Calculated properties

r2SCAN-L predicts that Rh₇Sn (Fm-3m) has an E_form of -0.1 eV per atom. PET-OMat-S (machine-learned potential) predicts that MgMnPt₂ (Pmmm) (+1.5% uniaxial strain along [110]) has a largest normal-mode wavenumber at the simulation cell's Brillouin-zone center of 294.7 cm-1, an elastic strain energy of 1.573 meV/atom and a longitudinal stress in uniaxial tension (+) or compression (−) of 2.128 GPa. HISS gives Zr₃S₂Se₄ (P-3m1) (+2% biaxial strain in the (0001) plane) a calculated band gap of 1.5 eV. r²SCAN gives CaSr₃Zn₂ (P4mm) a V/N of 35 Å^3/atom. r2SCAN+rVV10 predicts that CaAuMnSi₂ (I-4m2) has a mean density of states in a window of roughly ±0.2 eV centred on E_F of 0.290 states/eV per atom, a spin polarization near the Fermi level of -5.61 % and a largest single-site spin moment (m_max) of 3.829 μ_B. r²SCAN gives alpha-TeO₂ (-1% biaxial strain in the (110) plane) a V/N of 15 Å^3/atom. Measurements on unstrained TeO2 (P41212) find a volume of 14.70 Å³/atom (diffraction). PET-OMat-S (machine-learned potential) predicts that rock-salt HfN (Fm-3m) (+1% biaxial strain in the (111) plane) has a V/N of 12 Å^3/atom. When unstrained HfN (Fm-3m) is measured, the volume is 11.53 Å³/atom (diffraction). PBEsol predicts that Y2ScGaN4 (Pmmm) (remark: without LO-TO splitting) has a highest optical phonon frequency at Γ of 627 cm-1.